DFT results

When a two-dimensional (2D) nanosheet of platinum(IV) selenide is calculated with HSE06@PBE, the electron affinity (EA) is 4.16 eV.

We ran DFT (PBEsol) on NaLiSb2F12 (R-3m) and found that its formation enthalpy is -2.54 eV per atom.

We ran PW91 on KMgAs (P4/nmm) (-1.5% equibiaxial strain in (100)) and found that its E(ε) − E(0) is 2.300 meV/atom and its average of the two in-plane principal stresses (tension taken as positive) is -0.987 GPa.

When ScY2AlN4 (P4mm) is calculated with DFT (PBE), the cell volume per atom is 12.8 A^3/atom.

We ran HSE06@PBE on cubic strontium hafnium oxide (Pm-3m) and found that its theoretical minimum direct band gap is 5.854 eV. Experimentally, SrHfO3 (Pnma) has a band gap of 6.1 eV (film, spectroscopic ellipsometry).

We ran vdW-DF-cx on Hf5Se7Te3 (P3m1) (+2.25% shear strain between [11-20] and [0001]) and found that its density of states within about 0.4 eV of the Fermi energy is 0.176 states/eV per atom.

When ordered Ta0.125Nb0.875N (Fmm2) is calculated with PET-OMat-S (machine-learned potential), the cell volume per atom is 11.1 A^3/atom.

When SnGe2Se3 (Cm) (applied [001]–[010] shear of +4.5%) is calculated with GW (G0W0 from PBE) (remark: doubtful: the step to a band edge, which was taken from another method's bands, may not hold here), the theoretical minimum direct band gap is 0.352 eV.

When Ge2Ti2Te5 (P-3m1) (+1.5% equibiaxial strain in (11-20)) is calculated with rev-vdW-DF2, the density of states within about 0.2 eV of the Fermi energy is 0.718 states/eV per atom, the E(ε) − E(0) is 2.668 meV/atom and the average of the two in-plane principal stresses (tension taken as positive) is 1.121 GPa.

We ran PET-OMat-S (machine-learned potential) on TiVO4 (Pmn21) and found that its cell volume per atom is 10.5 A^3/atom.

When AlTiNbO6 (P42nm) is calculated with MACE-MPA-0 (machine-learned potential), the cell volume per atom is 10.7 A^3/atom.

When yavapaiite-type BaGeP2O8 (C2/m) is calculated with HSEsol, the theoretical VBM–CBM gap is 6.36 eV.